Computed values

Calculations on a neutral N vacancy (site 7 of 8) in InGa2Al5N8 in P3m1 (64-atom cell) with HSE06 hybrid DFT yield a calculated widest gap near the Fermi level of 1.555 eV, a calculated gap between filled and empty levels of 0.000 eV, a net spin moment of the cell of 1 μB and a largest spin moment on one atom of 0.055 μB.

Calculations on the V_Sb^{0} defect (site 1 of 4) in tetragonal Al5Ga2Sb7 in #119 (28-atom supercell, referenced to the pure elements) with SG4 (remark: doubtful: it includes the strain energy of another functional's geometry) yield a formation energy of 2.64 eV.

Calculations on the (001) surface plane of orthorhombic GaIrY in #62 (15.4 Å thick film) with HSE06 hybrid DFT (remark: doubtful: it includes the strain energy of another functional's geometry) yield a surface energy of 1.57 J/m2.

Calculations on the P_i^{0} defect in triclinic As2PTe3Y6 in #2 (simulation box of 36 atoms) with r2SCAN meta-GGA yield a density of states within about 0.4 eV of the Fermi level of 0.313 states/eV per atom.

Calculations on Ga3Al2P4Sb in Imm2 with HSE06 hybrid DFT yield a calculated band gap of 1.47 eV.

With Stillinger-Weber (force field), we obtain for orthorhombic HgS3Zn2 in #43 a volume of 21.5 Å³/atom.

Calculations on tetragonal ZrSiO4 (zirconium(IV) silicate) in #141 with r2SCAN meta-GGA yield a calculated widest gap near the Fermi level of 5.237 eV and a calculated gap between filled and empty levels of 5.237 eV. Experiment gives it a band gap of 7.1 eV (estimate from synchrotron-excited luminescence spectra).

With DFT (PBEsol), we obtain for ErAg2In in Fm-3m a volume of 20.5 Å³/atom. In the lab, it shows a volume of 20.37 Å³/atom (diffraction).

With PET-OMat-S+D3(BJ) (machine-learned potential), we obtain for the Se_Te defect (10-fold site) in orthorhombic La2STe2 in #36 (on 1 of 12 sublattice sites) a substitution energy of -0.66 eV.

Calculations on the (10-11) surface of Fe2CoNi2 in R-3m (6.4 Å film) with DFT (PBEsol) yield a density of states within about 0.2 eV of the Fermi level of 1.171 states/eV per atom, a spin polarisation near the Fermi level of -68.68 % and a largest spin moment on one atom of 2.851 μB.

Calculations on orthorhombic ordered Cs0.75Rb0.25CO in #38 with DFT (PBEsol) yield an electron effective mass of 0.56 m_e.

With HSE06 hybrid DFT, we obtain for the V_Fe^{0} defect (next to 3 Co and 5 Fe) in rhombohedral CoFe6 in #166 (simulation box of 28 atoms) a density of states within about 0.4 eV of the Fermi level of 0.406 states/eV per atom, a spin polarisation near the Fermi level of -48.41 %, a net spin moment of the cell of 71.56 μB and a largest spin moment on one atom of 3.089 μB.